{"compound": "InGa5P3Sb3", "space_group": "P3m1", "system": "ε_biax = -1% in the (11-20) plane", "method": "PET-MAD-S 1.6 (machine-learned potential)", "cell volume per atom [Å³/atom]": 25.0}
{"compound": "Mg3BN3", "space_group": "P4/mmm", "system": "pressurized to 5 GPa", "method": "DFT-LDA", "cell volume per atom [Å³/atom]": 10.0, "observed": "Mg3BN3 (P63/mmc) at ambient pressure: volume = 12.46 Å³/atom (diffraction)"}
{"compound": "InGa5BAs7", "space_group": "R3m", "system": "-3% uniaxial strain parallel to [0001]", "method": "HISS", "cell volume per atom [Å³/atom]": 21.5}
{"compound": "ZrTi2PdO", "space_group": "I4/mcm", "method": "r2SCAN meta-GGA", "cell volume per atom [Å³/atom]": 14.7}